First-principles data

compound  symmetry  system  functional  remark  calculated band gap [eV]  lab value
indium gallium aluminum phosphide (InGaAlP3)  P3m1  -  HSE03  -  1.82  -
AlB2-type Ga2Ca  -  -  DFT-r2SCAN  -  0.00  -
B1 PbS  -  -  DFT-HSE06  -  0.79  band gap 0.41 eV (powder, diffuse reflectance)
TiGeSi  C2/c  (0 0 1)-oriented surface, d_slab = 8.6 Å  vdW-DF2  -  0.00  -
zirconium titanium oxide (ZrTiO4)  I41/a  (0 0 1)-oriented surface, d_slab = 7.8 Å  DFT-PBEsol  -  3.12  bulk ZrTiO4 (alloy, Pbcn): band gap 3.65 eV (diffuse reflectance at room temperature)
GaIn2Se2S  Cm  -  HSE06@PBE  -  1.25  -
magnesium cadmium zinc sulfide (MgCdZn2S4)  P3m1  (11-20)-oriented surface, d_slab = 7.8 Å  DFT-r2SCAN  -  2.98  -
In-Al compound InAl3  -  (0001)-oriented film, thickness ≈ 8 Å, Y substituted for the outermost In  DFT-PBE  -  0.00  -
Mg-Pb compound MgPb2  P-6m2  (11-20)-oriented surface, d_slab = 6.9 Å  DFT (LDA)  -  0.00  -
Hf-V-Zn compound HfVZn6  P4/mmm  -  DFT-r2SCAN  -  0.00  -
BiSbSeTe2  P2/m  sheet, 1 layer  PBE+D3  -  0.70  -
GaIn2PAs2  P3m1  (11-20)-oriented surface, d_slab = 6.2 Å  DFT-PBEsol  -  0.37  -
scandium gallium oxide (ScGaO3)  R3c  -  PBE0  -  6.43  -
As4S3Se3  Cm  isolated sheet, thickness of 2 layers  PBE+D3(BJ)  -  0.83  bulk As4S3Se3 (amorphous): optical gap 2.0 eV
alpha-Sr2VO4  I4/mmm  (001) surface, 18.9 Å film  AM05  -  0.00  Sr2VO4 (I4/mmm): band gap 0.2 eV (film, optical conductivity)
BaCO3  R3m  -  HSE06@PBE  -  6.19  -
zinc-blende ZnS  -  (1 1 0)-oriented surface, d_slab = 3.8 Å  WC  -  2.86  bulk ZnS (β, zincblende, F-43m): band gap 3.84 eV
scandium aluminum nitride (Sc3AlN4)  C2/m  (0 1 0)-oriented surface, d_slab = 4.6 Å  DFT-r2SCAN  -  0.66  -
CdZnCl3Br  P3m1  -  HSE06@PBE  -  4.29  -
lutetium indium nitride (Lu2In3N5)  Immm  -  optB88-vdW  -  0.17  -
Co-Ni-Cu compound CoNiCu2  Pmmm  -  DFT-PBEsol  -  0.00  -
w-BN  P63mc  (11-20)-oriented surface, d_slab = 12.7 Å  HSE06@PBE  -  5.44  bulk BN (phase not stated): band gap 6.4 eV (300 K, indirect)
iron titanium sulfide (FeTi2S4)  C2/m  -  r2SCAN+rVV10  -  0.00  -
tantalum vanadium nitride (Ta2VN3)  P-62m  (10-11)-oriented surface, d_slab = 4.8 Å  DFT-PBEsol  doubtful: the gap is so narrow that the bands may be crossed or inverted  0.06  -
scandium indium nitride (Sc4InN5)  C2/m  (1 0 0)-oriented surface, d_slab = 13.8 Å  DFT-r2SCAN  doubtful: so small a gap may close between the k-points  0.02  -
aluminum gallium oxide (Al3GaO6)  R3  -  MS2  -  5.19  Al3GaO6 (alloy, R-3c): band gap 7.88 eV (film, XPS energy-loss onset)
thortveitite-type Mg2As2O7  -  (1 1 0)-oriented surface, d_slab = 5.1 Å  revTPSS  doubtful: the cells may differ in a second way, such as a distortion that only some of them made, so their differences needn't come from the stated change  3.75  -
AlB3N4  P3m1  (11-20) surface, 5.4 Å film  DFT-PBE  -  2.46  -
aluminum indium sulfide (Al3In3S7)  Pm  -  DFT-HSE06  -  0.00  -
V-Co-Cu compound VCoCu  I4mm  (1 0 0)-oriented surface, d_slab = 4.5 Å  DFT (LDA)  -  0.00  -
HfGeSi4N8  Pm  -  PBE0@PBE  -  5.05  -
Cs-Ag-Bi compound Cs2AgBi  Cmcm  -  DFT-PBE  -  0.72  -